Simulation summary

compound, space group, system, functional, cell volume per atom [Å3/atom], observed
In2S2Se, R-3m, -, r2SCAN+rVV10+SOC, 23.3, -
Hf2CN, "P4/nmm, No. 129", -, PBEsol, 11.8, -
MgZn3S4, "Pmm2, No. 25", -, PET-OMat-S (machine-learned potential), 20.9, -
Y2S3, "Fddd, No. 70", -, PET-OMat-S (machine-learned potential), 26.1, "Y2S3 (P21/m): volume 23.57 Å³/atom (293 K, diffraction)"
C15 ZrCo2, -, -1.6% uniaxial strain along [001], LDA, 12.7, unstrained ZrCo2 (Fd-3m): volume 13.89 Å³/atom (diffraction)
Zn2Hg2SeTe3, "P3m1, No. 156", -1.6% biaxial strain in the (10-10) plane, HSE06, 30.1, -
PdRh3, P4/mmm, -, r2SCAN, 14.0, -
CsKNa2Te2, "P-3m1, No. 164", -, PBEsol, 36.4, -
Sc2PbSnO6, "R3, No. 146", +1% biaxial strain in the (0001) plane, HSE06, 13.2, -
InAlS3, "R3c, No. 161", -1.5% uniaxial strain along [0001], PBEsol, 19.1, -
SiGe4C, "P3m1, No. 156", at 3 GPa, GFN1-xTB (tight binding), 19.7, -
LaRhGa, "C2/m, No. 12", -, r2SCAN, 21.5, -
tetragonal double perovskite Sr2GaSbO6, -, -, mBEEF, 12.4, -
GaAl2N3, "Imm2, No. 44", at 3 GPa, PET-MAD-S 1.6 (machine-learned potential), 10.6, -
CoInSn4, P4/mmm, -, PET-OMat-S (machine-learned potential), 25.6, -
WHf3Te8, P-6m2, -, rVV10, 30.2, -
InSnSb, "P3m1, No. 156", -, PBEsol, 28.5, -
In2GaAlAs4, "R3m, No. 160", -, PBEsol+D3, 25.4, -
TiGe, "Pnma, No. 62", -, PET-MAD-S 1.6 (machine-learned potential), 16.0, -
ZrTiZn2Cu2In2, P-4m2, -, r2SCAN, 16.4, -
Cs2CN2, "C2/m, No. 12", -, HSE06, 24.7, -
W5Fe, "P4/mmm, No. 123", -, HSE12s, 15.4, -
Zr2CO, "R3m, No. 160", -, r2SCAN, 12.8, -
SrCa3TeS3, "Amm2, No. 38", -, r2SCAN+D3(BJ)-ATM, 26.2, -